DFT results

r2SCAN+rVV10 run on monoclinic C2H8CuMoN2O4 (space group P2_1/c) finished: volume per atom = 9.1 Å³/atom [observed: volume = 9.54 Å³/atom (303 K, diffraction)]
DFT (r2SCAN) run on rhombohedral Fe2Co2Al (space group R-3m) finished: principal EFG component Vzz at the Al site = 0.50 ×10²¹ V/m², EFG asymmetry parameter η at the Al site = 0.00, magnitude of CQ(Al) = 1.76 MHz, highest nuclear quadrupole resonance frequency of aluminum = 0.529 MHz
DFT (r2SCAN) run on BaPd2Si (space group R-3m) finished: orbital-resolved DOS at EF for Ba 5d (eV⁻¹ per Ba atom) = 0.51, orbital-resolved DOS at EF for Pd 4d (eV⁻¹ per Pd atom) = 0.28, orbital-resolved DOS at EF for Si 3p (eV⁻¹ per Si atom) = 0.72
DFT (r2SCAN) run on tetragonal SrAu2Si2 (space group P4/nmm) finished: ε2 at 0.5 eV excluding the intraband (Drude) term = 55, ε2 at 0.75 eV excluding the intraband (Drude) term = 29, ε2 at 1 eV excluding the intraband (Drude) term = 19, ε2 at 1.25 eV excluding the intraband (Drude) term = 19, ε2 at 1.5 eV excluding the intraband (Drude) term = 15, ε2 at 2 eV excluding the intraband (Drude) term = 12
DFT (r2SCAN) run on orthorhombic MgZrAu4 (space group Cmmm) finished: computed electronic band gap = 0.00 eV
r2SCAN+U run on brannerite-type CuV2O6 (space group C2/m) finished: computed minimum direct energy gap = 2.02 eV
r2SCAN+U run on monoclinic Be2MnCl6 (space group C2/c) finished: Be–Cl nearest-neighbor distance = 2.02 Å, Mn–Cl nearest-neighbor distance = 2.39 Å
DFT (r2SCAN) run on tetragonal CaIrSn5 (space group P4/mmm) finished: DOS at EF with SOC = 0.33 per eV per atom